Zn2SiO4 (R-3): calculated and measured properties

### Volume
| source | value | notes |
|---|---|---|
| experiment | 12.52 Å³/atom | diffraction |
| rVV10 | 12.92 Å³/atom | calculated |
| DFT-PBEsol | 12.43 Å³/atom | calculated |
| DFT-PBE | 12.89 Å³/atom | calculated |
| DFT-r2SCAN | 12.41 Å³/atom | calculated |
| DFT (LDA) | 11.99 Å³/atom | calculated |
| HSE06+D3 | 12.3 Å³/atom | calculated |
| LAK | 12.67 Å³/atom | calculated |
| PET-MAD (a learned potential that was trained on r2SCAN), at its own relaxed structure and not DFT's | 12.41 Å³/atom | calculated |
| BEEF-vdW | 13 Å³/atom | calculated |
| r2SCAN+rVV10 | 12.31 Å³/atom | calculated |
| MS2 | 12.39 Å³/atom | calculated |
| PBE0 | 12.51 Å³/atom | calculated |
| revPBE+D3 | 12.69 Å³/atom | calculated |
| DFT-HSE06 | 12.53 Å³/atom | calculated |

### Formation energy
| source | value | notes |
|---|---|---|
| experiment | -1643 kJ/mol, or -2.433 eV/atom | formation enthalpy, 298 K, Kubaschewski's thermochemical tables |
| experiment | -1636.7 kJ/mol, or -2.4233 eV/atom | formation enthalpy, 298 K |
| experiment | -1644 kJ/mol, or -2.434 eV/atom | formation enthalpy, willemite, 298 K |
| experiment | -1636.5 kJ/mol, or -2.423 eV/atom | formation enthalpy, willemite, 298 K |
| optB88-vdW | -2.214 eV/atom | calculated |
| DFT-r2SCAN | -2.263 eV/atom | calculated |
| MACE-MPA-0 (machine-learned potential) | -2.202 eV/atom | calculated |
| DFT-PBE | -2.032 eV/atom | calculated |
| DFT-HSE06 | -2.181 eV/atom | calculated |
| PBE0 | -2.189 eV/atom | calculated |
| vdW-DF3-opt2 | -2.174 eV/atom | calculated |
| HSE06+D3 | -2.18 eV/atom | calculated |
| PET-OMATPES (a learned potential that was trained on r2SCAN), at its own relaxed structure and not DFT's | -2.247 eV/atom | calculated |
| DFT-PBEsol | -2.09 eV/atom | calculated |
| DFT (LDA) | -2.328 eV/atom | calculated |
| r2SCANh | -2.301 eV/atom | calculated |
| SevenNet-0 (machine-learned potential) | -2.087 eV/atom | calculated |
| LAK | -2.333 eV/atom | calculated |

### Lattice constant c
| source | value | notes |
|---|---|---|
| experiment | 9.3 Å | willemite, 298 K |
| experiment | 9.309 Å | willemite, phenacite type |
| experiment | 9.315 Å | willemite |
| revPBE+D3 | 9.368 Å | calculated |
| optB86b-vdW | 9.345 Å | calculated |
| DFT-PBEsol | 9.28 Å | calculated |
| PBE0 | 9.316 Å | calculated |
| DFT (LDA) | 9.17 Å | calculated |
| r2SCAN+rVV10 | 9.269 Å | calculated |
| rVV10 | 9.427 Å | calculated |
| PBE+D3 | 9.353 Å | calculated |
| DFT-PBE | 9.403 Å | calculated |
| HSE06+D3 | 9.277 Å | calculated |
| DFT-HSE06 | 9.322 Å | calculated |
| DFT-r2SCAN | 9.288 Å | calculated |
| vdW-DF2 | 9.543 Å | calculated |
| revPBE | 9.477 Å | calculated |

### Debye temperature
| source | value | notes |
|---|---|---|
| experiment | 815 K | willemite, 298 K, calorimetric, effective value from room-temperature heat capacity |
| DFT-r2SCAN | 421 K | calculated |

### Static dielectric constant
| source | value | notes |
|---|---|---|
| experiment | 6.6 | polycrystal, millimetre-wave dielectric measurement |
| experiment | 6.5 | willemite, ceramic, microwave frequency, up to 97% dense |
| r2SCAN+D3(BJ) | 6.885 | calculated |
| r2SCAN+rVV10 | 6.9 | calculated |
| DFT-PBEsol | 7.336 | calculated |
| DFT-r2SCAN | 6.87 | calculated |